[PBEsol] Ta₂WC₃ in C2/m, no. 12 (remark: without LO-TO splitting): highest zone-center phonon frequency = 708 cm-1
[r2SCAN] ScInBi2O6 in R3, +6.75% shear strain between [0001] and [11-20] (remark: doubtful): mean electron effective mass = 0.74 m_e
[PET-OMat-S (machine-learned potential)] In2Ga5As2Sb5 in Cm, +0.5% biaxial strain in the (100) plane: energy relative to the unstrained cell = 0.406 meV/atom, mean in-plane stress, positive in tension = 0.439 GPa
[PBEsol] LiAlPI in P6₃mc, no. 186, +2% biaxial strain in the (0001) plane: energy relative to the unstrained cell = 3.596 meV/atom, mean in-plane stress, positive in tension = 1.105 GPa
[PBE] Sr₂HfZrO₆ in Fm3̄m, no. 225: calculated band gap = 3.63 eV
[PBEsol] cubic europium(II) titanate, +0.5% biaxial strain in the (001) plane: volume = 11.8 Å³/atom; vs lab value: unstrained EuTiO3 (Pm-3m): volume 11.91 Å³/atom (diffraction)
[r2SCAN] luberoite (Pt₅Se₄), -3% biaxial strain in the (001) plane: longest distance from Pt to its first shell of neighbours = 2.690 Å, strain normal to the (001) plane = 3.064 %
[PBE] Ba₂SrSn₃O₉ in P3̄m1, no. 164: volume = 14.4 Å³/atom
[PBEsol] KSbSeTe, 2D sheet: calculated band gap = 0.60 eV
[r2SCAN] alpha-cristobalite SiO2 in P41212: volume = 14.3 Å³/atom; vs lab value: volume 14.40 Å³/atom (338 K, diffraction)
[PET-MAD-S 1.6 (machine-learned potential)] LuIn₂Si in P4/mmm, no. 123: volume = 21.3 Å³/atom
[GFN1-xTB (tight binding)] Ga₅AlN₆ in P31m, no. 157, +4.5% biaxial strain in the (0001) plane: volume = 13.7 Å³/atom